DFT results

## Gadox (gadolinium oxysulfide)
PBE results
highest magnetic moment on any atom: 6.79 μ_B
net magnetization: 0.00 T
min(E_non-FM) − E_FM: -8 meV per magnetic atom
expt.: ordered moment 6.78 μB (powder, for Gd, 1.8 K, magnetisation plateau above 12 T)